GGA-PBEsol run on CrB-type zirconium monosilicide finished: a = 3.728 Å, b-axis lattice constant = 9.879 Å, lattice constant c = 3.743 Å, ρ_calc = 5.749 g/cc, mean nearest-neighbour (NN) spacing = 2.577 Å, minimum atomic pair distance r_min = 2.431 Å; vs observed: a = 3.752, b = 9.9, c = 3.749 Å (powder, Debye-Scherrer X-ray diffraction, on the paper's own axes); ZrSi (phase not stated): density 5.56 g/cm³ (X-ray)
r2SCAN+D4 run on InGa2AlO6 [Cm] finished: formation energy per atom = -2.34 eV per atom
HSE06@PBE run on (110)-oriented B2 cesium bromide surface, 18.0 Å thick film finished: calculated minimum vertical band gap = 5.084 eV; vs observed: bulk CsBr (Pm-3m): band gap 7.18 eV
GGA-PBEsol run on wilkmanite (trinickel tetraselenide) [C2/m], (001) facet, 15.8 Å thick film finished: WF = 5.20 eV
GGA-PBE run on BaSrHfTaO6 [F-43m], Cr substituting for Ta, 1 in 4 finished: a = 8.224 Å, avg. dopant–NN distance (6 neighbors) = 2.039 Å, relative variation of the volume per atom = -1.213 %
PBE+D3 run on β-Ge3N4 [P63/m], (0001) surface, 7.7 Å film finished: ionization potential (IP) = 5.96 eV
PBE0@PBE run on Ge2TeS, sheet finished: ionization potential (IP) = 5.06 eV
GGA-PBEsol run on (112̄0)-oriented rhombohedral germanium monoselenide surface [R3m], 3.9 Å thick film finished: calculated minimum vertical band gap = 0.908 eV; vs observed: bulk GeSe (Pnma): smallest direct gap 1.15 eV (single crystal, room-temperature absorption)